Compound, Space group, Case, measured, Method, Remark, Result
Ni3PrGe2, #191, -, -, r²SCAN, 4f moments left out, net spin moment 0.20 μB per atom
CaAu2O4, I41/a, -, -, "r²SCAN+U, scaled to measurement", "relaxed in a mixed state, so perhaps too high", Mn²⁺ emission energy (r2SCAN+U) 2.31 eV
Nb12Bi3SbO36, #8, -, -, r²SCANh, -, computed band gap 3.22 eV
WSi, P4/nmm, -, -, "RPA on RPBE's orbitals, for r²SCAN's lowest face", -, surface energy in the random phase approximation 2.73 J/m^2
orthorhombic perovskite CaCsI3, -, -, -, HSE, -, computed band gap 5.12 eV
BaSiF6, #166, -, -, r²SCAN+U, -, modulus of rigidity (G) 29 GPa; modulus of elasticity in tension 75 GPa
Ni4PdPt3, P4mm, (001) surface, -, r²SCAN, "on the Pd side of (001), next to Pd", r2SCAN H2* dissociation barrier 0.10 eV; final-state energy for H2 dissociation onto adjacent sites (r2SCAN) -0.62 eV; transition-state energy ETS for dissociative adsorption of H2 (r²SCAN) -0.10 eV
ordered Sr0.25Ca5.75TiO8, #65, -, -, r²SCANh, -, computed band gap 4.88 eV
Bi2O2Te, #139, compare: mixture, -, BEEF-vdW, -, BEEF-vdW formation energy -0.891 eV/atom; formation energy uncertainty from the BEEF-vdW ensemble 0.130 eV/atom; uncertainty in the energy above the competing-phase mixture 33 meV atom⁻¹; fraction of the ensemble in which it is lower in energy than the mixture of competing phases 41 %
Zr27MnTe26, #187, -, -, r²SCAN, -, net spin moment 0.00 μB per atom
Lu2AuZn, Fm-3m, (110) surface, -, the study of adsorption in BEEF-vdW (on RPBE's structures), -, BEEF-vdW error estimate for E_ads(H) 0.07 eV; BEEF-vdW uncertainty in the adsorption energy of CO 0.20 eV; Bayesian error estimate (BEEF-vdW) for the difference in hydrogen and CO adsorption energies 0.17 eV
GdAlO3 perovskite, Pnma, -, optical gap 7.08 eV (host exciton energy), HSE, -, computed band gap 6.92 eV
CuPdMg3, #63, -, -, r²SCAN+rVV10, -, average volume per atom 16.7 Å3/atom
Ag2ZnGeTe2S2, C2, -, -, HSE, -, computed minimum direct band gap 0.98 eV; computed energy gap including spin-orbit interaction 0.88 eV; crystal density 5.40 g/cm³; decomposition energy ΔEd (compound minus competing phases) 67 meV atom⁻¹
Zn2MgO3, #71, -, "Zn2MgO3 (alloy, P63mc): band gap 3.99 eV (film, optical transmission)", HSE, -, computed minimum direct band gap 2.37 eV
Ga7Bi24LuO48, #8, -, -, r²SCAN with spin-orbit coupling, -, r2SCAN spin splitting at the valence band maximum 0.000 meV; linear spin-splitting coefficient at the valence band maximum (r2SCAN) 0.04 eV Å; proportion of Rashba-type spin texture at the VB edge calculated with r²SCAN 0.00 %; CBM spin splitting (r2SCAN) 152 meV; coefficient of the k-linear term in the conduction-band-edge spin splitting calculated with r2SCAN 0.83 eV Å